Calculated properties

crystal	space group	case	theory	remark	result	observed
Re2WMoTe8	Pm	at 6 GPa	r²SCAN+rVV10	-	density of states within about 0.4 eV of the Fermi level 0.369 states/eV per atom	-
Co2CdZnO4	Cm	-	PBE	not the ground state	largest spin moment on one atom 2.370 μB	-
ZrTi2N3	Immm	-0.5% biaxial strain in the (001) plane	r2SCAN	-	lattice constant a 3.072 Å; lattice constant b 4.361 Å; lattice constant c 9.305 Å; density 6.100 g/cm³; mean distance to the nearest neighbour 2.129 Å; shortest distance from Zr to its first shell of neighbours 2.181 Å	-
Zr2Ni	I4/mcm	-1.2% biaxial strain in the (001) plane	PET-OMat-S (machine-learned potential)	-	volume 18 Å³ per atom	unstrained Zr2Ni (I4/mcm): volume 18.32 Å³/atom (diffraction)
Ag2Cu2Al	I4mm	-0.8% biaxial strain in the (001) plane	SevenNet-0 (machine-learned potential)	-	energy relative to the unstrained cell 0.180 meV/atom; mean in-plane stress, positive in tension -0.256 GPa	-
CuGeO2	P4/nmm	at 2.5 GPa	PBEsol+U	-	density of states within about 0.2 eV of the Fermi level 0.255 states/eV per atom	-
MgGe2O5	Cmcm	-	SevenNet-0 (machine-learned potential)	-	shear modulus (Hill average) 69.71 GPa; Young's modulus (Hill average) 183.1 GPa; Poisson's ratio (Hill average) 0.313; longitudinal speed of sound in a polycrystal 7.387 km/s; transverse speed of sound in a polycrystal 3.853 km/s; elastic Debye temperature 576.5 K	-
P4S5	P2_1/m	+0.75% uniaxial strain along [001]	rev-vdW-DF2	doubtful	hole mass (harmonic mean over directions) 1.621 m_e	-
wurtzite GaN	P63mc	-1% biaxial strain in the (0001) plane	AM05	-	volume 11 Å³ per atom	unstrained GaN (P63mc): volume 11.52 Å³/atom (diffraction)
BaSrSbCl	P4/mmm	-	PET-OMat-S (machine-learned potential)	-	bulk modulus 28 GPa	-
Ga5P2As2Sb	Cm	+1% biaxial strain in the (001) plane	PET-OMAD-S+D3(BJ) (machine-learned potential)	-	volume 22 Å³ per atom	-
Ba2ZrNbO6	P4/mmm	-1.6% biaxial strain in the (100) plane	PET-OMAD-S (machine-learned potential)	-	energy relative to the unstrained cell 8.691 meV/atom; mean in-plane stress, positive in tension -6.358 GPa	-
Hf3Zr3Al6C10	P3m1	+1.5% biaxial strain in the (11-20) plane	PET-OMAD-S (machine-learned potential)	-	energy relative to the unstrained cell 6.545 meV/atom; mean in-plane stress, positive in tension 5.777 GPa	-
Na2Ge2Se5	Cmcm	-2.4% uniaxial strain along [010], other dimensions held	HSE06	-	calculated smallest direct gap 2.570 eV	-
Cs3RbCl4	Cmmm	+2% uniaxial strain along [010]	PBE	-	longest distance from Cl to its first shell of neighbours 4.317 Å; mean transverse strain -0.275 %	-
Ga2InAlP4	P3m1	P3m1 order with 30% unlike pairs	GFN1-xTB (tight binding)	-	volume 23 Å³ per atom	-